DFT results

| Formula | Space group | Case | observed | Theory | Remark | Result |
|---|---|---|---|---|---|---|
| In4N2S3 | C2/m, No. 12 | - | - | r²SCAN+rVV10 | - | volume per atom 19 A^3/atom |
| BaPdSn3 | I4mm, No. 107 | - | - | DFT-r2SCAN | - | ρph(300 K) along the best-conducting direction (r2SCAN) 17.30 μΩ cm; r2SCAN electrical resistivity anisotropy ratio (max/min) 1.62; phonon-limited resistivity at 77 K from the Ziman formula (r2SCAN) 4.05 μΩ cm; temperature coefficient of the phonon-limited resistivity at room temperature in r2SCAN 0.35 % per K; electron transport lifetime τtr at room temperature (Drude model, r2SCAN) 11.7 fs; r2SCAN plasma frequency 4.60 eV |
| AlB2-type ZrB2 | - | - | - | isotropic Eliashberg theory in PBEsol | - | superconducting critical temperature Tc from the isotropic Eliashberg equations 0.0 K |
| KLa2CuTeS3 | R3m, No. 160 | - | - | DFT-HSE06 | - | computed band gap 1.9 eV |
| LaAg(IO3)4 | Cc | - | - | r²SCAN+rVV10 | - | density ρ 5.50 g/cc; formation energy ΔEcp relative to the most competing phases 7 meV atom⁻¹; cohesive energy (E_coh) 3.55 eV atom⁻¹ |
| NaInGeTe4 | I-4 | - | - | r²SCAN+rVV10 | - | volume per atom 35 A^3/atom |
| BaTe | Cmcm | - | - | r²SCAN+rVV10 | - | magnetization M 0.0 μB per atom |
| PaZr | Pnma | - | - | DFT-r2SCAN | - | density ρ 11.20 g/cc; formation energy ΔEcp relative to the most competing phases 95 meV atom⁻¹; cohesive energy (E_coh) 5.94 eV atom⁻¹; DOS at the Fermi level 1.95 per eV per atom |
| Zr3CN2 | P-3m1, No. 164 | wavelength: 800, thickness: 10 | - | PBEsol, from the optical spectrum | - | conduction-electron plasma energy 7.17 eV |
| kyawthuite (BiSbO4) | C2/c | - | highest zone-centre phonon 783 cm⁻¹ (powder, Raman) | DFT-r2SCAN | without LO-TO splitting | maximum zone-center phonon frequency (no LO-TO splitting) 774 1/cm |
| Pb2PoSe | R-3m, No. 166 | - | - | DFT-r2SCAN | - | density ρ 8.81 g/cc; formation energy ΔEcp relative to the most competing phases 20 meV atom⁻¹; cohesive energy (E_coh) 3.08 eV atom⁻¹ |
| RbAsF6 | R-3, No. 148 | - | - | r²SCAN+rVV10 | - | density ρ 3.98 g/cc; formation energy ΔEcp relative to the most competing phases -267 meV atom⁻¹; cohesive energy (E_coh) 3.85 eV atom⁻¹ |